Benchmark for BaUTiO6 (P21/c)

Volume
- experiment: 15.32 Å³/atom (diffraction)
- calculated, r2SCAN+U: 15.49 Å³/atom
- calculated, r2SCAN meta-GGA: 15.47 Å³/atom